## Hf2MoN3 in P-3m1
LDA results
remark: doubtful: it includes the strain energy of another functional's geometry
formation energy: -1.59 eV per atom

## orthorhombic ScAuF₄ in Cmmm
PET-MAD-S 1.6+D3(BJ) (machine-learned potential) results
remark: without LO-TO splitting
highest zone-center phonon: 556 cm⁻¹

## orthorhombic Ta₂O₅ in Pmmn
PBE results
lattice constant a: 3.864 Å
lattice constant b: 13.11 Å
lattice constant c: 3.909 Å
density: 7.414 g/cm³
mean distance to the nearest neighbour: 1.912 Å
shortest distance from O to its first shell of neighbours: 1.866 Å
experimental value: Ta2O5 (phase not stated): density 8.2 g/cm³ (printed as specific gravity)

## orthorhombic Ni₆CoMn in Pmm2, +2% uniaxial strain parallel to [010]
PBEsol results
magnetic moment: 1.05 μB per atom

## 3R-WS₂
LDA results
computed band gap: 0.85 eV
experimental value: optical gap 2.07 eV (3R)

## tetragonal In₃P₂Sb in I4̄m2, under an applied pressure of 4.5 GPa
SevenNet-l3i5 (machine-learned potential) results
remark: without LO-TO splitting
highest zone-center phonon: 336 cm⁻¹
experimental value: In3P2Sb (alloy, F-43m): highest zone-centre phonon 295 cm⁻¹ (film, room-temperature Raman scattering)

## monoclinic SnSi₂Ge₃ in Cc
GFN1-xTB (tight binding) results
volume: 24.4 Å³ per atom

## rhombohedral ordered KCl₀.₅Br₀.₅ in R3̄m, (0001) biaxial strain, ε∥ = -3%, ε⊥ = 0
vdW-DF2 results
computed smallest direct gap: 4.419 eV

## orthorhombic NbTiO₄ in Pca2₁
r2SCAN results
magnetic moment: 0.16 μB per atom

## ZrPtS4, sheet
PBEsol results
lowest optical phonon at the zone centre (negative if imaginary): -130.4 cm⁻¹

## monoclinic ordered ZnTe₀.₇₅S₀.₂₅ in Cm, +2% uniaxial strain parallel to [010]
Stillinger-Weber (force field) results
volume: 26.3 Å³ per atom

## Cs2BaTiS4 in P-3m1
PET-OMat-S (machine-learned potential) results
lowest optical phonon at the zone centre (negative if imaginary): -79.44 cm⁻¹

## TiO2-II in Pbcn, +1% uniaxial strain along [001]
PBEsol results
volume: 10.2 Å³ per atom
experimental value: unstrained TiO2 (P42/mnm): volume 10.41 Å³/atom (diffraction)

## trigonal Pt₂NbSe₆ in P3̄m1, strained +3.6% in shear between [11̄00] and [0001]
rev-vdW-DF2 results
computed band gap: 0.00 eV

## tetragonal SnSi₂ in I4/mmm
r²SCAN+D3(BJ) results
volume: 19.0 Å³ per atom

## OsIrGe in P4/nmm
PBEsol results
volume: 15.2 Å³ per atom

## cubic AgNb in Pm3̄m
MACE-MPA-0 (machine-learned potential) results
volume: 18.4 Å³ per atom

## Sn4SSeTe2 in P2/m
optB88-vdW results
volume: 30.7 Å³ per atom

## SrZrO3 in Pnma, +1.5% uniaxial strain along [010], other dimensions held
rev-vdW-DF2 results
energy relative to the unstrained cell: 2.649 meV/atom
uniaxial stress, positive in tension: 4.011 GPa

## orthorhombic IrRu₂HfO₈ in Pmmm
MACE-MPA-0 (machine-learned potential) results
volume: 11.5 Å³ per atom

## Ba2AgSb in Fm-3m
PBE results
remark: doubtful: the gap is so narrow that the bands may be inverted
electron effective mass: 0.15 electron masses

## tetragonal ScLaMgO₄ in I4mm
SevenNet-0 (machine-learned potential) results
remark: without LO-TO splitting
highest zone-center phonon: 771 cm⁻¹

## monoclinic Tl₃AsSe₂S in Cm
r2SCAN results
remark: without LO-TO splitting
highest zone-center phonon: 342 cm⁻¹

## VS₂, two-dimensional (2D) nanosheet, uniaxial Δa/a0 = -1.5%, with a the shortest lattice vector
LDA results
density of states within about 0.2 eV of the Fermi level: 0.943 states/eV per atom
largest spin moment on one atom: 0.000 μB